{"compound": "RbNaMg2P2", "space_group": "P4mm", "method": "B1WC", "calculated lowest direct bandgap [eV]": 2.095}
{"compound": "RbTlSe", "space_group": "R3m", "method": "MACE-MPA-0 (machine-learned potential)", "formation energy from the elements [eV per atom]": -0.8}
{"compound": "Ca4AsTe2Cl", "space_group": "I4/mmm", "method": "r²SCAN", "static dielectric constant κ": 17}
{"compound": "Be2Ti", "space_group": "P6/mmm", "method": "MS-B86bl", "DOS within ~0.2 eV of E_F [states/eV per atom]": 0.631, "average band velocity magnitude at E_F [10⁵ m/s]": 3.860}
{"compound": "ordered ZnSe0.5S0.5", "space_group": "R3m", "method": "r²SCAN", "remark": "doubtful: the cell may not be fully relaxed", "atomic volume [Å³ per atom]": 18}
{"compound": "LaAt3", "space_group": "Cmcm", "method": "HSE06+D3(BJ)", "calculated lowest direct bandgap [eV]": 2.194, "hole eff. mass (directional harmonic avg.) [m_e]": 0.391, "shear modulus (VRH average) [GPa]": 14.36, "E_VRH [GPa]": 36.02, "ν_VRH": 0.254}
{"compound": "Ba3Mg2Zn", "space_group": "P4/mmm", "method": "PBEsol", "DOS within ~0.2 eV of E_F [states/eV per atom]": 0.852, "shear modulus (VRH average) [GPa]": 12.68, "E_VRH [GPa]": 31.25, "elastic stiffness c11 [GPa]": 29.56, "elastic stiffness c12 [GPa]": 12.76, "elastic stiffness c13 [GPa]": 15.76}
{"compound": "VW", "space_group": "Fd-3m", "method": "PBEsol+DMFT", "max. long-lived d moment (PM state) [μ_B]": 0.213, "maximum equal-time d-shell moment [μ_B]": 1.848, "quasiparticle mass enhancement factor m*/m_b": 1.203}
{"compound": "Sr2Mn2OTe2F2", "space_group": "I4/mmm", "system": "ε_[110] = -1%, uniaxial", "method": "EV93", "calculated band-gap energy [eV]": 0.6}
{"compound": "TiAs2S6", "space_group": "R3", "method": "HSE06+D3", "density [g cm⁻³]": 2.945, "average distance from each atom to its closest neighbor [Å]": 2.192, "length of lattice vector a [Å]": 6.189, "unit-cell parameter c [Å]": 19.89, "average distance from As to its 4 nearest neighbors [Å]": 2.208}
{"compound": "Y3AgAl3Si2", "space_group": "P-62m", "method": "PBEsol", "ρ(300 K) [μΩ-cm]": 54}
{"compound": "ordered Fe2As0.5P0.5", "space_group": "Imma", "method": "PBEsol", "remark": "not the ground state; doubtful: it relaxed to a cell whose proportions differ from the given one's by over 8%", "bulk modulus K [GPa]": 191}
{"compound": "Ta3Mo5", "space_group": "P4mm", "method": "PET-MAD-S 1.6 (machine-learned potential)", "lowest ω_opt(Γ) (< 0 if imaginary) [1/cm]": 62.63}
{"compound": "Ta2TiSiC4", "space_group": "P3m1", "method": "PBEsol", "lowest ω_opt(Γ) (< 0 if imaginary) [1/cm]": 59.73}
{"compound": "Sn2Ge3S2Te3", "space_group": "Cm", "system": "-0.5% uniaxial strain along [100]", "method": "r²SCAN", "remark": "without LO-TO splitting", "highest Γ-point phonon frequency [1/cm]": 253}
{"compound": "ScGeS", "space_group": "P4/nmm", "method": "MACE-MPA-0 (machine-learned potential)", "formation energy from the elements [eV per atom]": -1.2}
{"compound": "NbAs2", "space_group": "C2/m", "system": "under biaxial strain of -1.5% in the (100) plane", "method": "PET-OMat-S (machine-learned potential)", "atomic volume [Å³ per atom]": 18, "observed": "unstrained NbAs2 (C2/m): volume 18.01 Å³/atom (295 K, diffraction)"}
{"compound": "Ta3In", "space_group": "P4/mmm", "system": "under biaxial strain of +2.4% in the (100) plane, other dimensions fixed", "method": "PET-MAD-S 1.6 (machine-learned potential)", "remark": "without LO-TO splitting", "highest Γ-point phonon frequency [1/cm]": 158}
{"compound": "BaMg2SeS2", "space_group": "Immm", "system": "ε_[001] = -1.5%, uniaxial", "method": "HSE06", "calculated lowest direct bandgap [eV]": 2.850}
{"compound": "double perovskite MgLa2GeO6", "method": "r²SCAN", "remark": "without LO-TO splitting", "highest Γ-point phonon frequency [1/cm]": 725}
{"compound": "Ca2CrO4", "space_group": "I4/mmm", "method": "LDA", "DOS within ~0.2 eV of E_F [states/eV per atom]": 0.321, "spin polarisation in the vicinity of the Fermi level [%]": 84.30, "largest single-site spin moment (m_max) [μ_B]": 1.477}
{"compound": "V5Mo", "space_group": "P-3m1", "system": "under biaxial strain of -1.2% in the (0001) plane", "method": "HSE06", "remark": "without LO-TO splitting", "highest Γ-point phonon frequency [1/cm]": 299}
{"compound": "Pb2ZnO2BrCl", "space_group": "Cm", "method": "r2SCAN+rVV10", "density [g cm⁻³]": 7.242, "average distance from each atom to its closest neighbor [Å]": 2.266, "length of lattice vector a [Å]": 11.53, "length of lattice vector b [Å]": 3.827, "unit-cell parameter c [Å]": 7.674, "lattice angle β of the conventional cell [deg]": 121.9}
{"compound": "SbInSe3", "space_group": "R3c", "method": "vdW-DF", "lowest ω_opt(Γ) (< 0 if imaginary) [1/cm]": 23.35}
{"compound": "Ga3P2As", "space_group": "P3m1", "method": "HSE06", "calculated band-gap energy [eV]": 2.1}
{"compound": "YPdCdGe2", "space_group": "I-4m2", "method": "HSE06", "DOS within ~0.2 eV of E_F [states/eV per atom]": 0.178, "shear modulus (VRH average) [GPa]": 46.01, "E_VRH [GPa]": 119.4, "elastic stiffness c11 [GPa]": 147.7, "elastic stiffness c12 [GPa]": 66.79, "elastic stiffness c13 [GPa]": 73.50}
{"compound": "La2B2O4SeS", "space_group": "Cm", "method": "SevenNet-0 (machine-learned potential)", "remark": "without LO-TO splitting", "highest Γ-point phonon frequency [1/cm]": 1439}
{"compound": "FeNbO4", "space_group": "F222", "method": "rev-vdW-DF2", "remark": "doubtful: it includes the strain energy of another functional's geometry", "formation energy from the elements [eV per atom]": -2.1}
{"compound": "Sn3GeS6Se2", "space_group": "P3m1", "method": "rVV10", "lowest ω_opt(Γ) (< 0 if imaginary) [1/cm]": 17.67}
{"compound": "Ag2LaAs2", "space_group": "P-3m1", "method": "HSE06", "elastic stiffness c33 [GPa]": 105.1, "elastic stiffness c44 [GPa]": 18.73, "ν_VRH": 0.344, "polycrystalline P-wave velocity [km/s]": 3.839, "transverse wave speed c_T in a polycrystalline solid [km/s]": 1.872, "θ_D from the mean sound velocity [K]": 219.0}
{"compound": "ordered NaBr0.25Cl0.75", "space_group": "Amm2", "method": "HSE06+BSE", "lowest direct exciton binding energy [eV]": 1.320, "photon energy of the first optically allowed exciton resonance [eV]": 4.256, "refractive index at 589 nm including excitonic effects": 1.650}
{"compound": "Ba2AlNbO6", "space_group": "Fm-3m", "method": "N12-SX", "calculated band-gap energy [eV]": 4.8}